{"formula": "Sr3Al2O6", "sg": "I4/mmm", "measured": "Sr3Al2O6 (Pa-3): band gap = 6.3 eV", "xc": "G₀W₀@r²SCAN", "theoretical band gap by G0W0 [eV]": 4.57}
{"formula": "Sr6CdSn(BO3)6", "sg": "R-3", "xc": "G₀W₀@r²SCAN", "theoretical band gap by G0W0 [eV]": 6.62}
{"formula": "barium selenate", "sg": "I41/a", "xc": "G₀W₀@r²SCAN", "theoretical band gap by G0W0 [eV]": 7.29}
{"formula": "orthorhombic dibarium silicate", "sg": "Pnma", "xc": "G₀W₀@r²SCAN", "theoretical band gap by G0W0 [eV]": 7.52}
{"formula": "cubic KSF", "sg": "Fm-3m", "measured": "optical gap = 9.6 eV (powder, 7.3 K, exciton peak in synchrotron VUV luminescence excitation spectrum)", "xc": "G₀W₀@r²SCAN", "theoretical band gap by G0W0 [eV]": 13.15}
{"formula": "tetragonal strontium tin oxide", "sg": "I4/mcm", "measured": "SrSnO3 (perovskite, Pnma): optical gap = 4.06 eV", "xc": "G₀W₀@r²SCAN", "theoretical band gap by G0W0 [eV]": 4.18}
{"formula": "black orthorhombic caesium lead triiodide", "xc": "G₀W₀@r²SCAN", "theoretical band gap by G0W0 [eV]": 4.06}
{"formula": "rhombohedral Al4C3", "sg": "R-3m", "case": "atoms: as cut", "measured": "band gap = 2.0 eV (approximate value)", "xc": "G₀W₀@r²SCAN", "theoretical band gap by G0W0 [eV]": 2.40}
{"formula": "CdIn2GeN4", "sg": "I-42m", "xc": "G₀W₀@r²SCAN", "theoretical band gap by G0W0 [eV]": 1.08}
{"formula": "aluminium arsenite", "sg": "Pnma", "xc": "G₀W₀@r²SCAN", "theoretical band gap by G0W0 [eV]": 5.38}
{"formula": "double perovskite barium magnesium tungstate", "sg": "Fm-3m", "xc": "G₀W₀@r²SCAN", "theoretical band gap by G0W0 [eV]": 4.78}
{"formula": "Er2MgSe4 spinel", "xc": "G₀W₀@r²SCAN", "remark": "4f levels left out", "theoretical band gap by G0W0 [eV]": 3.05}